{"formula": "InAlSe₂", "sg": "Cm, No. 8", "xc": "r2SCAN+rVV10", "volume [Å³ per atom]": 27}
{"formula": "TlFeF3", "sg": "Cmmm", "xc": "r2SCAN+U", "volume [Å³ per atom]": 15}
{"formula": "BiCoPdO₆", "sg": "P3̄1c, No. 163", "xc": "r2SCAN+U", "volume [Å³ per atom]": 11}
{"formula": "Ca₁₁Au₄Sn₉", "sg": "Cmmm, No. 65", "xc": "r²SCAN", "volume [Å³ per atom]": 26}
{"formula": "Y2AgZn3", "sg": "Fmmm", "xc": "r²SCAN", "volume [Å³ per atom]": 20}
{"formula": "FeNi₅Pt₂", "sg": "I4/mmm, No. 139", "xc": "r²SCAN", "volume [Å³ per atom]": 12}
{"formula": "CoRu₄Ir₄", "sg": "I4/mmm, No. 139", "xc": "r²SCAN", "volume [Å³ per atom]": 14}
{"formula": "Ta", "sg": "P4̄2₁m, No. 113", "xc": "r²SCAN", "volume [Å³ per atom]": 18, "experimental value": "volume = 18.44 Å³/atom (295 K, diffraction)"}
{"formula": "Sr2CaAsCl3", "sg": "P4/mmm", "xc": "r2SCAN+rVV10", "volume [Å³ per atom]": 30}
{"formula": "TlIn₂NpBr₆", "sg": "R3, No. 146", "xc": "r2SCAN+rVV10", "volume [Å³ per atom]": 36}
{"formula": "ScNi₄Al₈", "sg": "I4/mmm, No. 139", "xc": "r²SCAN", "volume [Å³ per atom]": 14}
{"formula": "Rb₃AuF₇", "sg": "P4/mbm, No. 127", "xc": "r²SCAN", "volume [Å³ per atom]": 18}
{"formula": "Y₄Pd₅Pt", "sg": "C2/m, No. 12", "xc": "r²SCAN", "volume [Å³ per atom]": 20}
{"formula": "AuGe₂SiP₄", "sg": "Fmm2, No. 42", "xc": "r²SCAN", "volume [Å³ per atom]": 20}
{"formula": "Hg₂PCl", "sg": "Pmma, No. 51", "xc": "r2SCAN+rVV10", "volume [Å³ per atom]": 27}
{"formula": "Hf3Zr2Pt2", "sg": "C2/m", "xc": "r²SCAN", "volume [Å³ per atom]": 21}